{"formula": "orthorhombic Pd4Au", "sg": "Immm", "xc": "PBEsol", "density [g/cm³]": 13.76, "⟨dNN⟩ [Å]": 2.735, "lattice constant a [Å]": 2.778, "unit cell dimension b [Å]": 3.895, "unit-cell parameter c [Å]": 13.89, "average nearest-neighbor distance around Pd (CN = 11) [Å]": 2.761}
{"formula": "tetragonal Zr4MnFe3", "sg": "P4/mmm", "xc": "BEEF-vdW", "remark": "doubtful: the average over energy may be far from the value at the Fermi level itself, and can even change the other way", "electronic DOS in a window of about ±0.4 eV centered on the Fermi energy [states/eV per atom]": 0.709}
{"formula": "L12 Ni3Sn", "xc": "r2SCAN", "atomic volume [Å^3/atom]": 13, "measured": "volume = 13.03 Å³/atom (diffraction)"}
{"formula": "tetragonal La2FeIrPd2Sb4", "sg": "P4mm", "case": "superlattice with 1/1 periodicity", "xc": "MACE-MPA-0 (machine-learned potential)", "K0 [GPa]": 99}
{"formula": "WV2Re2Al", "sg": "Imm2", "case": "1 + 1 superlattice", "xc": "rMS-RPBEl", "calculated bandgap [eV]": 0.0}
{"formula": "MgTiO3", "sg": "Cmcm", "xc": "r2SCAN", "direction-averaged hole mass mh (harmonic mean) [m_e]": 0.791}
{"formula": "rhombohedral Lu2SbBi", "sg": "R-3m", "xc": "r2SCAN", "E_form [eV/atom]": -1.1}
{"formula": "CsBaSb", "sg": "P63/mmc", "xc": "HSE06", "Hill-averaged shear modulus GH [GPa]": 15.15, "Hill-averaged Young's modulus [GPa]": 36.92, "C11 [GPa]": 43.59, "C12 [GPa]": 17.18, "C13 [GPa]": 11.42, "C33 [GPa]": 33.01}